Compound  Symmetry  Case  Theory  Result  experimental value
monoclinic Br₄CdNb  C2/m  on the lattice of NbCdI4  r²SCAN+D3(BJ)  lowest optical-branch frequency at the BZ center (negative for an imaginary mode) 42.04 cm^-1  -
orthorhombic As₂La₃Se  Immm  -  HSE06  lowest optical-branch frequency at the BZ center (negative for an imaginary mode) 87.96 cm^-1  -
monoclinic As₂In₄NP  Cm  at 0.5 GPa  PET-MAD-S 1.6 (machine-learned potential)  lowest optical-branch frequency at the BZ center (negative for an imaginary mode) 44.01 cm^-1  -
ceria (CeO2)  Fm-3m  -1.5% biaxial strain in the (110) plane  r2SCAN  lowest optical-branch frequency at the BZ center (negative for an imaginary mode) 271.6 cm^-1; average electronic part of the relative permittivity 6.873; directionally averaged long-wavelength refractive index 2.622  unstrained CeO2 (Fm-3m): electronic permittivity = 5.31 (single crystal, transmissivity and reflectivity); unstrained CeO2 (cubic, Fm-3m): refractive index = 2.2 (at 5000 nm)
cubic Cs₂H₆Pd  Fm-3m  -  r2SCAN  lowest optical-branch frequency at the BZ center (negative for an imaginary mode) 57.53 cm^-1; average electronic part of the relative permittivity 2.679; directionally averaged long-wavelength refractive index 1.637; signed birefringence (nε − nω) 0.000  -
low cristobalite (silicon(IV) oxide)  -  +0.5% biaxial strain in the (001) plane  r2SCAN  lowest optical-branch frequency at the BZ center (negative for an imaginary mode) 52.68 cm^-1  -
trigonal HgS₂Te₄Zn₅  P3m1  -  Stillinger-Weber (force field)  lowest optical-branch frequency at the BZ center (negative for an imaginary mode) 28.80 cm^-1  -
rhombohedral Bi₂Ru₃Ti₂  R3m  on the lattice of Ti2Ru3Sb2  HSE06  lowest optical-branch frequency at the BZ center (negative for an imaginary mode) 100.8 cm^-1  -
trigonal Ge₅Se₅SnTe  P3m1  at 1 GPa  PBEsol  lowest optical-branch frequency at the BZ center (negative for an imaginary mode) 38.24 cm^-1  -
chalcopyrite copper gallium ditelluride  -  -3% uniaxial strain along [110]  HSE06  lowest optical-branch frequency at the BZ center (negative for an imaginary mode) 57.03 cm^-1  -
tetragonal ordered AgI₀.₇₅Br₀.₂₅  I-42m  -  r²SCAN+D3(BJ)  lowest optical-branch frequency at the BZ center (negative for an imaginary mode) 15.67 cm^-1; average electronic part of the relative permittivity 4.551; directionally averaged long-wavelength refractive index 2.133  -
ε-indium(II) selenide  P-6m2  -  rev-vdW-DF2  lowest optical-branch frequency at the BZ center (negative for an imaginary mode) 13.67 cm^-1; direction-averaged lattice contribution to the thermal conductivity at 300 K 5.843 W m-1 K-1; lattice thermal conductivity perpendicular to the c axis at 300 K 8.269 W m-1 K-1; κL along the c axis at 300 K 0.991 W m-1 K-1; direction-averaged lattice contribution to the thermal conductivity at 300 K with every element isotopically pure 5.943 W m-1 K-1  InSe (R3m): thermal conductivity = 8.5 W/(m K) (in the basal plane, 295 K, beam-offset time-domain thermoreflectance); InSe (γ, R3m): thermal conductivity = 10.42 W/(m K) (in the basal plane), thermal conductivity = 1.74 W/(m K) (along c)
trigonal ordered HfS₁.₅Te₀.₅  P3m1  -  r²SCAN+rVV10  lowest optical-branch frequency at the BZ center (negative for an imaginary mode) 17.33 cm^-1  -
monoclinic ordered GeS₁.₅Te₀.₅  Pm  -  rVV10  lowest optical-branch frequency at the BZ center (negative for an imaginary mode) 45.70 cm^-1  -
MoSe2  P42/mnm  -  LDA  lowest optical-branch frequency at the BZ center (negative for an imaginary mode) -53.14 cm^-1  -
tetragonal Au₂In₈NiPd  I4/mmm  -  MACE-MPA-0 (machine-learned potential)  lowest optical-branch frequency at the BZ center (negative for an imaginary mode) 57.10 cm^-1  -